Simulation summary

According to PET-MAD-S 1.6 (machine-learned potential), SrAlPdGe2 in I-4m2 has a formation energy of -0.62 eV/atom.

According to r²SCAN, Ba1 Hf3 Se8 Sr1 in Cm (remark: doubtful) has a hole mass (harmonic mean over directions) of 0.794 m_e.

At the SevenNet-0 (machine-learned potential) level, Al1 Cu1 Nb4 in I422 shows a volume of 16.7 Å³/atom.

According to r²SCAN, Ni1 Sb1 Sn1 in F-43m has a density of states within about 0.2 eV of the Fermi level of 0.569 states/eV per atom and a mean Fermi velocity of 7.189 10⁵ m/s.

At the TM level, Mg2 Si1 in P-62m shows a density of states within about 0.2 eV of the Fermi level of 0.237 states/eV per atom.

According to MS-B86bl, ScAuAg2 in I4/mmm has a formation energy of -0.45 eV/atom.

According to SevenNet-0 (machine-learned potential), As1 Ga2 In3 P4 in Imm2 (-1.5% biaxial strain parallel to (001)) (remark: without LO-TO splitting) has a highest zone-center phonon frequency of 329 cm-1.

According to MACE-MPA-0 (machine-learned potential), Ni2 Si2 Zr1 in Fmmm has a volume of 13.8 Å³/atom. In the lab, Ni2 Si2 Zr1 (I4/mmm) shows a volume of 13.61 Å³/atom (diffraction).

At the PBEsol level, Ti2Ag in I4/mmm (+2% uniaxial strain along [100]) shows a volume of 16.7 Å³/atom.

At the PBEsol level, Cd2 Mg1 S3 in Immm shows a lattice constant a of 3.777 Å, a lattice constant b of 5.340 Å, a lattice constant c of 11.33 Å, a density of 5.017 g/cm³ and a mean distance to the nearest neighbour of 2.646 Å.

According to r²SCAN, rock-salt PbSe in Fm-3m has a theoretical band gap of 0.66 eV. In the lab, it shows a band gap of 0.28 eV (300 K).

At the PBEsol level, F1 O4 Rb3 in I4/mmm shows an elastic constant C33 of 48.10 GPa, an elastic constant C44 of 5.15 GPa, a Poisson's ratio (Hill average) of 0.311, a longitudinal speed of sound in a polycrystal of 3.252 km/s, a transverse speed of sound in a polycrystal of 1.702 km/s and an elastic Debye temperature of 209.4 K.